KZn(HPO4)(H2PO4)·H2O (P-1): theory against experiment

### Volume
| source | value | notes |
|---|---|---|
| r2SCAN+rVV10 | 10.85 Å³/atom | calculated |
| r²SCAN | 11.23 Å³/atom | calculated |
| lab | 11.41 Å³/atom | 298 K, diffraction |